When CuAgZnSiTe<sub>4</sub> (space group I-4) is calculated with HISS, the computed E<sub>gap</sub> is 1.32 eV.

When ordered Ba<sub>2</sub>GeSe<sub>0.5</sub>S<sub>3.5</sub> (space group P1) is calculated with DFT-HSE06, the computed E<sub>gap</sub> is 3.28 eV.

When TiSeTe (space group P-3m1) is calculated with HISS, the computed E<sub>gap</sub> is 0.00 eV.

When HfNb<sub>3</sub>C<sub>4</sub> (space group Pm-3m) is calculated with DFT-HSE06, the computed E<sub>gap</sub> is 0.00 eV.

When InVO4 (space group Cmcm) is calculated with DD-r2SCANH, the computed E<sub>gap</sub> is 5.88 eV.

When Sr<sub>2</sub>ScO<sub>3</sub>H (space group I4mm) is calculated with DD-r2SCANH, the computed E<sub>gap</sub> is 6.66 eV.

We ran HISS on 1T-titanium disulphide and found that its computed E<sub>gap</sub> is 0.96 eV. In experiments on it, the band gap is 0.3 eV (give or take 0.1, an indirect gap, at an unstated temperature, by angle-resolved photoemission, on a nearly stoichiometric sample).

When chalcostibite copper antimony disulphide is calculated with RS-DDH, the computed E<sub>gap</sub> is 1.48 eV. In the lab, it shows a band gap of 1.5 eV (direct, p-type).